First-principles data

Measurements on SiS2 (Ibam) find a density of 2020 kg/m³ (298 K). When silicon disulfide (SiS₂) (space group Pna2₁) is calculated with HSE06, the calculated minimum direct band gap is 4.34 eV, the volumetric mass density is 2.27 g/cm3 and the formation energy ΔEcp relative to the most competing phases is 83 meV atom⁻¹.
We ran HSE06 on Ca(OH)Br (space group P63mc) and found that its calculated minimum direct band gap is 5.59 eV and its calculated Eg^SOC is 5.40 eV.
When Be5 Mg6 O24 Si6 Zn1 (space group P1) is calculated with HSE06, the calculated minimum direct band gap is 6.58 eV.
When Au2Cr3Hf4Si3O24 (space group P1) is calculated with HSE06, the calculated minimum direct band gap is 1.54 eV.
We ran HSE06 on Ag1 B2 K1 La1 Na1 O6 (space group P2₁/c) and found that its calculated minimum direct band gap is 4.45 eV, its volumetric mass density is 4.16 g/cm3 and its formation energy ΔEcp relative to the most competing phases is 22 meV atom⁻¹.
In experiments on ZnIn2S4 (hexagonal, P63mc), the band gap is 2.4 eV (powder, UV-vis diffuse reflectance). When hexagonal zinc indium sulfide (space group P3̄m1) is calculated with HSE06, the calculated minimum direct band gap is 1.05 eV.
We ran HSE06 on Cd1 P1 Sb1 (space group P4₁22) and found that its calculated minimum direct band gap is 0.78 eV.
When C2 Na1 Si1 (space group F4̄3m) is calculated with HSE06, the calculated minimum direct band gap is 1.87 eV.